## sodium iron arsenide (NaFeAs) in P4/nmm, #129, neutral Va_Na, cell size N_atoms = 24
PBE results
remark: doubtful
mean outward shift of the defect site's first shell of neighbours: -0.013 Å
largest shift of a host atom: 0.098 Å

## lithium aluminate (LiAlO2) in P4_12_12, #92, (001) facet, thickness t = 6.3 Å
HSE06 results
electron affinity: 2.06 eV

## BaPtSb in P-6m2, #187, neutral Sb_i, cell size N_atoms = 24
PBEsol results
density of states within about 0.4 eV of the Fermi level: 0.424 states/eV per atom

## hcp titanium(0001), thickness t = 9.3 Å
PBEsol results
remark: doubtful: it includes the strain energy of another functional's geometry
surface energy: 2.25 J/m²
experiment: Ti (P63/mmc): mean surface energy 1.7 J/m²

## Li3AlGa2S6 in C2
PBE+D3 results
computed band gap: 1.69 eV

## Hf6C5(110) in C2/m, #12, thickness t = 14.0 Å
r2SCAN results
work function: 2.89 eV

## MoCo2B4 in Immm, #71
PBEsol results
density of states within about 0.2 eV of the Fermi level: 0.261 states/eV per atom

## antimony trisulfide (Sb2S3), two-dimensional crystal
r2SCAN results
ionization energy: 5.43 eV

## Ta3Ge5Si in C2, #5
PBE results
density of states within about 0.4 eV of the Fermi level: 0.327 states/eV per atom

## MgZnSiO4 in Imma, #74
PBE+D3 results
formation energy: -2.42 eV per atom

## CaMn2P2(11-20) in P-3m1, #164, thickness t = 7.5 Å
PBEsol results
density of states within about 0.2 eV of the Fermi level: 0.602 states/eV per atom
spin polarisation near the Fermi level: 13.75 %
largest spin moment on one atom: 2.624 μB

## lead sulfite (PbSO3) in P2_1/m, #11, (010) facet, thickness t = 10.8 Å
r2SCAN results
computed smallest direct gap: 3.498 eV

## In3Al2P3As2 in Cm, #8, neutral Va_In (site 1 of 3), relative to the pure elements, supercell of 30 atoms
PET-OMAD-S+D3(BJ) (machine-learned potential) results
formation energy: 3.53 eV

## In2GaAs3(11-20) in P3m1, #156, thickness t = 8.6 Å
PBE results
computed smallest direct gap: 0.864 eV

## TiMoS2Se2 in P3m1, As substituting for S (next to 3 Mo), 12.5% As
GFN1-xTB (tight binding) results
remark: doubtful: it relaxed to a cell whose proportions differ from the given one's by over 8%
density of states within about 0.4 eV of the Fermi level: 0.712 states/eV per atom

## As4P3I3 in Cm, #8
PET-OMat-S+D3(BJ) (machine-learned potential) results
volume: 25.4 Å³ per atom

## rutile ruthenium dioxide, N_O, 1/16 substitution
r2SCAN results
substitution energy: 2.56 eV

## silver indium sulfide (AgInS2) in R-3m, #166, (11-20) facet, thickness t = 7.6 Å
HSE06@PBE results
computed band gap: 3.57 eV
experiment: bulk AgInS2 (chalcopyrite, I-42d): band gap 1.9 eV (direct, at unspecified low temperature, electroreflectance)

## P-gold(I) bromide
PET-OMAD-S+D3(BJ) (machine-learned potential) results
volume: 24.5 Å³ per atom
experiment: volume 28.02 Å³/atom (diffraction)

## LuScSi2O7 in C2, #5
PBEsol results
mean distance from Si to its 4 nearest neighbours: 1.636 Å

## Heusler VMn2Al(110), thickness t = 4.1 Å
PBEsol results
remark: doubtful
magnetic moment: 0.72 μB per atom

## osmium dioxide (OsO2) in P4_2/mnm, #136, (100) facet, thickness t = 8.9 Å
PBEsol results
mean distance to the nearest neighbour: 1.938 Å
distance between the film's outermost nuclei: 8.738 Å
shortest distance between two atoms: 1.928 Å

## WMoN2 in P3m1, #156, Nb_W (site 2 of 2), 1/8 substitution
LDA results
remark: doubtful: it includes the strain energy of another functional's geometry
substitution energy: -1.62 eV

## fluorite-type AuIn2
PBE results
remark: doubtful
density of states within about 0.4 eV of the Fermi level: 0.329 states/eV per atom